Computed values

## TiTa2Nb2N5 (C2/m, #12), O substitutional on N (next to 2 Nb, 3 Ta and 1 Ti), 10% O
r2SCAN meta-GGA results
average DOS within approximately ±0.4 eV of the Fermi level: 0.337 states/eV per atom

## WMoP2As2 (Cm, #8)
DFT-LDA results
average DOS within approximately ±0.4 eV of the Fermi level: 0.243 states/eV per atom

## W4Mo (R-3m, #166), Nb substitutional on Mo, 1 in 7
DFT (PBEsol) results
average DOS within approximately ±0.4 eV of the Fermi level: 0.502 states/eV per atom

## TaMoS3Te (P3m1, #156), neutral Te-site vacancy, 24-atom cell
DFT-LDA results
remark: doubtful
average DOS within approximately ±0.4 eV of the Fermi level: 0.478 states/eV per atom

## Co3NiSi8 (I4/mmm, #139), Fe substitutional on Ni, 1 in 4
r2SCAN meta-GGA results
average DOS within approximately ±0.4 eV of the Fermi level: 0.294 states/eV per atom

## hexagonal ZrO
DFT (PBEsol) results
average DOS within approximately ±0.4 eV of the Fermi level: 0.105 states/eV per atom

## fluorite-type Al2Cu (Fm-3m, #225), neutral Cu-site vacancy, 24-atom cell
PBEsol+D3(BJ) results
average DOS within approximately ±0.4 eV of the Fermi level: 0.300 states/eV per atom

## Hf3O (R-3c, #167), Se substitutional on O, 1 in 8
r2SCAN meta-GGA results
average DOS within approximately ±0.4 eV of the Fermi level: 0.465 states/eV per atom

## SnGe (F-43m)
DFT (PBE) results
average DOS within approximately ±0.4 eV of the Fermi level: 0.077 states/eV per atom
arithmetic mean of the Voigt and Reuss shear moduli: 28.56 GPa
Young's modulus (Voigt–Reuss–Hill average): 70.82 GPa
elastic tensor component C11: 73.19 GPa
elastic tensor component C12: 31.43 GPa
elastic tensor component C44: 35.23 GPa

## Mn3Fe3Co2 (P-4m2, #115), Ni substitutional on Fe (next to 4 Fe and 4 Mn), 16.7% Ni
DFT (PBEsol) results
average DOS within approximately ±0.4 eV of the Fermi level: 1.123 states/eV per atom
spin polarisation near the Fermi level: 20.51 %
net spin magnetisation per cell: 29.81 Bohr magnetons
largest on-site spin moment: 2.556 Bohr magnetons

## 4H-Ag
SCC-DFTB (tight binding) results
average DOS within approximately ±0.4 eV of the Fermi level: 0.336 states/eV per atom

## ThSiS (I4/mmm, #139), Al substitutional on Si, 1 in 10
r2SCAN meta-GGA results
remark: doubtful
average DOS within approximately ±0.4 eV of the Fermi level: 0.228 states/eV per atom

## MoB (I41/amd), (110) surface, 6.6 Å film
DFT (PBE) results
average DOS within approximately ±0.4 eV of the Fermi level: 0.499 states/eV per atom

## HfZrCrN3 (P3m1)
DFT-LDA results
average DOS within approximately ±0.4 eV of the Fermi level: 0.352 states/eV per atom
spin polarisation near the Fermi level: -6.47 %
largest on-site spin moment: 1.960 Bohr magnetons

## Rh (Fm-3m, #225)
DFT (PBEsol) results
average DOS within approximately ±0.4 eV of the Fermi level: 1.348 states/eV per atom
free-carrier plasma energy averaged over all directions: 10.22 eV
ρ × λ (directional average): 3.223 10⁻¹⁶ Ω m²
measured: plasma energy = 5.19 eV (from infrared Drude fit, optical); Rh (Fm-3m): product of resistivity and mean free path = 4.5 10⁻¹⁶ Ω m² (film, by Fuchs' model, Fuchs-Sondheimer fit of resistivity against thickness)

## B2 MgAg (Pm-3m, #221)
DFT (PBEsol) results
remark: doubtful: the average over energy may be far from the value at the Fermi level itself, and can even change the other way
average DOS within approximately ±0.4 eV of the Fermi level: 0.293 states/eV per atom